DFT results

In the lab, unstrained Ta (Im-3m) shows a volume of 18.01 Å³/atom (diffraction). When Ta (Im-3m, cubic) ((001)-plane biaxial strain: -1.5%) is calculated with DFT (PBEsol), the mean atomic volume is 17.5 Å³/atom. When GaBO3 (R-3c) is measured, the volume is 8.53 Å³/atom (100 K, diffraction). When calcite-type GaBO3 (R-3c, rhombohedral) is calculated with DFT (PBEsol), the mean atomic volume is 8.6 Å³/atom. We ran DFT (PBE) on PdSiGe (I-4m2, tetragonal) and found that its mean atomic volume is 17.8 Å³/atom. We ran DFT (r2SCAN) on TiNbN2 (P-6m2, hexagonal) and found that its mean atomic volume is 10.3 Å³/atom. In the lab, BeO (P63mc) at ambient pressure shows a volume of 6.90 Å³/atom (diffraction). We ran DFT (PBEsol) on wurtzite BeO (P63mc, hexagonal) (pressure: 10 GPa) and found that its mean atomic volume is 6.6 Å³/atom. Measurements on CdTe (F-43m) at ambient pressure find a volume of 34.01 Å³/atom (diffraction). When zinc-blende CdTe (F-43m) (at 1.5 GPa) is calculated with Stillinger-Weber (force field), the mean atomic volume is 32.8 Å³/atom. Measurements on HgTe (F-43m) find a volume of 33.50 Å³/atom (diffraction). We ran Stillinger-Weber (force field) on coloradoite (HgTe) and found that its mean atomic volume is 33.7 Å³/atom. Experimentally, Zn (P63/mmc) has a volume of 15.21 Å³/atom (diffraction). We ran DFT (r2SCAN) on hcp Zn (P63/mmc, hexagonal) and found that its mean atomic volume is 14.6 Å³/atom. When GeO2 (P3221) is measured, the volume is 13.54 Å³/atom (298 K, diffraction). When hexagonal GeO2 is calculated with PET-OMat-S (machine-learned potential), the mean atomic volume is 14.4 Å³/atom.